Q: What does r²SCAN give for Pd₆IrMn (space group No. 225)?
A: The modulus of rigidity is 70.4 GPa, the E is 189 GPa, the Poisson's ratio ν is 0.34, the density ρ is 12.5 g cm⁻³, the incompressibility K is 196 GPa and the universal anisotropy factor AU is 1.4.

Task: estimate the r²SCAN result for AlRuCoGe (space group No. 216).
Answer: modulus of rigidity 75.2 GPa, E 201 GPa, Poisson's ratio ν 0.34, density ρ 8.62 g cm⁻³, incompressibility K 204 GPa and universal anisotropy factor AU 0.14

Q: What does r²SCAN give for MnGdB₄ (space group No. 55)?
A: The modulus of rigidity is 189 GPa, the E is 426 GPa, the Poisson's ratio ν is 0.13, the density ρ is 7.18 g cm⁻³, the incompressibility K is 189 GPa and the universal anisotropy factor AU is 0.13.

Q: What does r2SCAN+rVV10 give for BiYRb₂S₄ (space group No. 10)?
A: The modulus of rigidity is 27.6 GPa, the E is 69.2 GPa, the Poisson's ratio ν is 0.25, the density ρ is 4.48 g cm⁻³, the incompressibility K is 46.5 GPa and the universal anisotropy factor AU is 0.82.

Task: estimate the r²SCAN result for Ca₇H₁₂Cl₂ (space group No. 174).
Answer: modulus of rigidity 37.2 GPa, E 89.2 GPa, Poisson's ratio ν 0.20, density ρ 2.20 g cm⁻³, incompressibility K 49.2 GPa and universal anisotropy factor AU 0.01

Task: estimate the r²SCAN result for Sc₃PS₂ (space group No. 164).
Answer: modulus of rigidity 65.5 GPa, E 162 GPa, Poisson's ratio ν 0.24, density ρ 3.52 g cm⁻³, incompressibility K 103 GPa and universal anisotropy factor AU 0.66

Task: estimate the r²SCAN result for A15 W₃Si.
Answer: modulus of rigidity 153 GPa, E 392 GPa, Poisson's ratio ν 0.28, density ρ 16.2 g cm⁻³, incompressibility K 298 GPa and universal anisotropy factor AU 0.28
In the lab, it shows a density of 16.2 g/cm³ (X-ray).

Q: What does r²SCAN give for Pt₉PdCo₂ (space group No. 123)?
A: The modulus of rigidity is 90.6 GPa, the E is 242 GPa, the Poisson's ratio ν is 0.34, the density ρ is 18.6 g cm⁻³, the incompressibility K is 245 GPa and the universal anisotropy factor AU is 0.34.

Q: What does r2SCAN+rVV10 give for C₁₁H₁₃NO (space group No. 4)?
A: The modulus of rigidity is 5.4 GPa, the E is 14.1 GPa, the Poisson's ratio ν is 0.30, the density ρ is 1.31 g cm⁻³, the incompressibility K is 11.7 GPa and the universal anisotropy factor AU is 1.5.

Q: What does r²SCAN give for Cu₃PtY₂ (space group No. 25)?
A: The modulus of rigidity is 20.6 GPa, the E is 57.7 GPa, the Poisson's ratio ν is 0.40, the density ρ is 8.32 g cm⁻³, the incompressibility K is 94.3 GPa and the universal anisotropy factor AU is 1.2.

Task: estimate the r²SCAN result for Mg₂Sc₂C (space group No. 166).
Answer: modulus of rigidity 35.4 GPa, E 88.5 GPa, Poisson's ratio ν 0.25, density ρ 2.48 g cm⁻³, incompressibility K 58.8 GPa and universal anisotropy factor AU 2.3

Task: estimate the r²SCAN result for Ag3Hf2F14 (space group P-1).
Answer: modulus of rigidity 20.6 GPa, E 52.3 GPa, Poisson's ratio ν 0.27, density ρ 5.60 g cm⁻³, incompressibility K 34.2 GPa and universal anisotropy factor AU 9.4

Task: estimate the r²SCAN result for AgZnInF6 (space group P-31c).
Answer: modulus of rigidity 14.7 GPa, E 40.1 GPa, Poisson's ratio ν 0.37, density ρ 5.08 g cm⁻³, incompressibility K 41.0 GPa and universal anisotropy factor AU 1.6

Q: What does r²SCAN give for Ti₄N₃ (space group No. 139)?
A: The modulus of rigidity is 113 GPa, the E is 295 GPa, the Poisson's ratio ν is 0.30, the density ρ is 5.15 g cm⁻³, the incompressibility K is 247 GPa and the universal anisotropy factor AU is 0.67.

Task: estimate the r²SCAN result for Pt₃Ag₂O₈ (space group No. 12).
Answer: modulus of rigidity 32.1 GPa, E 87.7 GPa, Poisson's ratio ν 0.37, density ρ 9.12 g cm⁻³, incompressibility K 101 GPa and universal anisotropy factor AU 3.4

Q: What does r²SCAN give for YB (space group No. 123)?
A: The modulus of rigidity is 55.6 GPa, the E is 133 GPa, the Poisson's ratio ν is 0.19, the density ρ is 4.47 g cm⁻³, the incompressibility K is 71.0 GPa and the universal anisotropy factor AU is 0.52.

Q: What does r²SCAN give for Sc₂MgO₄ (space group No. 227)?
A: The modulus of rigidity is 80.6 GPa, the E is 206 GPa, the Poisson's ratio ν is 0.28, the density ρ is 3.54 g cm⁻³, the incompressibility K is 156 GPa and the universal anisotropy factor AU is 0.31.

Q: What does r²SCAN give for V2CrRh9 (space group P4/mmm)?
A: The modulus of rigidity is 160 GPa, the E is 398 GPa, the Poisson's ratio ν is 0.24, the density ρ is 11.1 g cm⁻³, the incompressibility K is 260 GPa and the universal anisotropy factor AU is 0.38.

Task: estimate the r²SCAN result for Ti₂CN (space group No. 166).
Answer: modulus of rigidity 208 GPa, E 501 GPa, Poisson's ratio ν 0.20, density ρ 5.16 g cm⁻³, incompressibility K 281 GPa and universal anisotropy factor AU 0.00
Experiment gives Ti2CN (alloy, Fm-3m) a Young's modulus of 430 GPa (sound velocity) and a Poisson's ratio of 0.17 (sound velocity).

Task: estimate the r2SCAN+rVV10 result for PdGe₂Te₄ (space group No. 166).
Answer: modulus of rigidity 22.6 GPa, E 56.3 GPa, Poisson's ratio ν 0.24, density ρ 6.81 g cm⁻³, incompressibility K 33.7 GPa and universal anisotropy factor AU 1.2

Task: estimate the r²SCAN result for CuMoHf₂ (space group No. 123).
Answer: modulus of rigidity 53.1 GPa, E 142 GPa, Poisson's ratio ν 0.33, density ρ 12.2 g cm⁻³, incompressibility K 141 GPa and universal anisotropy factor AU 0.07

Q: What does r²SCAN give for Zr₃GeAs₂ (space group No. 71)?
A: The modulus of rigidity is 69.4 GPa, the E is 175 GPa, the Poisson's ratio ν is 0.26, the density ρ is 6.74 g cm⁻³, the incompressibility K is 123 GPa and the universal anisotropy factor AU is 1.5.

Q: What does r²SCAN give for Ni (space group No. 225)?
A: The modulus of rigidity is 108 GPa, the E is 279 GPa, the Poisson's ratio ν is 0.29, the density ρ is 9.26 g cm⁻³, the incompressibility K is 219 GPa and the universal anisotropy factor AU is 0.74.
Experimentally, Ni (Fm-3m) has a shear modulus of 80 GPa, a Young's modulus of 200 GPa (annealed), a Poisson's ratio of 0.31 (fcc, 298 K), a density of 8.9 g/cm³ (fibre) and a bulk modulus of 188 GPa (fcc, 0 K).

Q: What does r2SCAN+rVV10 give for LaBa₃Te₄ (space group No. 65)?
A: The modulus of rigidity is 21.3 GPa, the E is 53.9 GPa, the Poisson's ratio ν is 0.27, the density ρ is 5.49 g cm⁻³, the incompressibility K is 38.5 GPa and the universal anisotropy factor AU is 2.2.

Task: estimate the r²SCAN result for BiAgMg₃ (space group No. 11).
Answer: modulus of rigidity 17.0 GPa, E 45.4 GPa, Poisson's ratio ν 0.33, density ρ 5.52 g cm⁻³, incompressibility K 44.5 GPa and universal anisotropy factor AU 0.59

Task: estimate the r²SCAN result for Pt₇Ni₄ (space group No. 2).
Answer: modulus of rigidity 85.1 GPa, E 227 GPa, Poisson's ratio ν 0.33, density ρ 17.4 g cm⁻³, incompressibility K 228 GPa and universal anisotropy factor AU 0.43

Task: estimate the r²SCAN result for Ga₄Au₃Ca (space group No. 123).
Answer: modulus of rigidity 19.5 GPa, E 54.3 GPa, Poisson's ratio ν 0.39, density ρ 9.48 g cm⁻³, incompressibility K 82.2 GPa and universal anisotropy factor AU 0.59

Q: What does r²SCAN give for AcTlO₃ (space group No. 11)?
A: The modulus of rigidity is 32.7 GPa, the E is 87.4 GPa, the Poisson's ratio ν is 0.33, the density ρ is 8.15 g cm⁻³, the incompressibility K is 87.1 GPa and the universal anisotropy factor AU is 0.54.

Q: What does r²SCAN give for AlIrRuFe (space group No. 216)?
A: The modulus of rigidity is 135 GPa, the E is 342 GPa, the Poisson's ratio ν is 0.27, the density ρ is 11.7 g cm⁻³, the incompressibility K is 246 GPa and the universal anisotropy factor AU is 0.13.

Task: estimate the r²SCAN result for Rh2(SeO3)3 (space group P63/m).
Answer: modulus of rigidity 23.2 GPa, E 58.5 GPa, Poisson's ratio ν 0.26, density ρ 4.88 g cm⁻³, incompressibility K 38.8 GPa and universal anisotropy factor AU 0.87

Task: estimate the r²SCAN result for Ru₃W (space group No. 25).
Answer: modulus of rigidity 175 GPa, E 447 GPa, Poisson's ratio ν 0.27, density ρ 14.4 g cm⁻³, incompressibility K 331 GPa and universal anisotropy factor AU 0.05

Q: What does r²SCAN give for AlPt₂ (space group No. 62)?
A: The modulus of rigidity is 64.6 GPa, the E is 177 GPa, the Poisson's ratio ν is 0.37, the density ρ is 15.8 g cm⁻³, the incompressibility K is 224 GPa and the universal anisotropy factor AU is 0.29.